Within DFT (PBEsol), Hf₄CO in #109 is found to have a density of states within about 0.4 eV of the Fermi level of 0.413 states/eV per atom.
V₃IrGaTe₈ in #160 was studied in vdW-DF-C09, where its density of states within about 0.4 eV of the Fermi level equals 0.531 states/eV per atom, its spin polarisation near the Fermi level equals -23.55 % and its largest spin moment on one atom equals 0.559 μB.
Within WC, Hg₅Cd₂Te₇ in #166 is found to have a density of states within about 0.4 eV of the Fermi level of 0.474 states/eV per atom.
Within r2SCAN meta-GGA, TiRu₄Al₃ in #69 (remark: doubtful: the average over energy may be far from the value at the Fermi level itself, and can even change the other way) is found to have a density of states within about 0.4 eV of the Fermi level of 0.649 states/eV per atom.
Cu₂CrSiSe₄ in #31 was studied in vdW-DF2, where its density of states within about 0.4 eV of the Fermi level equals 0.362 states/eV per atom, its spin polarisation near the Fermi level equals 98.74 % and its largest spin moment on one atom equals 3.576 μB.
CrTi₂Te₄ in #12 (spins parallel) was studied in BEEF-vdW, where its density of states within about 0.4 eV of the Fermi level equals 0.729 states/eV per atom, its spin polarisation near the Fermi level equals -2.74 % and its largest spin moment on one atom equals 3.525 μB.
Within HSE06 hybrid DFT, UIr in #14 (+3% uniaxial strain along [010]) is found to have a density of states within about 0.4 eV of the Fermi level of 0.596 states/eV per atom, a spin polarisation near the Fermi level of 21.99 % and a largest spin moment on one atom of 1.855 μB. As measured, unstrained UIr (P21/c) has an ordered moment of 0.6 μB (for U).
Ti₄Ag₃Au₅ in #44 was studied in vdW-DF3-opt2, where its density of states within about 0.4 eV of the Fermi level equals 0.456 states/eV per atom.
MoTaS₄ in #59 was studied in DFT-LDA, where its density of states within about 0.4 eV of the Fermi level equals 0.498 states/eV per atom.
Within MGGAC, W₂Mo₂CrN₅ in #156 is found to have a density of states within about 0.4 eV of the Fermi level of 0.693 states/eV per atom.
FeGe₂SeTe₂ in #12 was studied in DFT (PBEsol) (remark: doubtful: the cell's symmetry or starting geometry may have kept it from a lower structure), where its density of states within about 0.4 eV of the Fermi level equals 0.731 states/eV per atom and its largest spin moment on one atom equals 2.886 μB.
Hf3ScGe4Sb4 in Amm2 was studied in SOGGA, where its density of states within about 0.4 eV of the Fermi level equals 0.426 states/eV per atom.
Within DFT (PBEsol), AgCu2GaS4 in Pmn21 is found to have a density of states within about 0.4 eV of the Fermi level of 0.634 states/eV per atom.
Within DFT (PBEsol), Ba₄Sn₃Ge₉ in #8 (-0.8% uniaxial strain along [001]) is found to have a density of states within about 0.4 eV of the Fermi level of 0.428 states/eV per atom, an energy relative to the unstrained cell of 0.361 meV/atom and a uniaxial stress, positive in tension of -0.617 GPa.
Within DFT (PBEsol), Cu₃Mo₁₃ in #38 (+2.25% shear strain between [100] and [001]) is found to have a density of states within about 0.4 eV of the Fermi level of 0.815 states/eV per atom, an energy relative to the unstrained cell of 2.486 meV/atom and a shear stress of 2.396 GPa.
Within r2SCAN+SOC, Ba2Nb5O9 in P4/mmm (+1% biaxial strain in the (001) plane) is found to have a density of states within about 0.4 eV of the Fermi level of 0.179 states/eV per atom, an energy relative to the unstrained cell of 3.554 meV/atom and a mean in-plane stress, positive in tension of 4.185 GPa.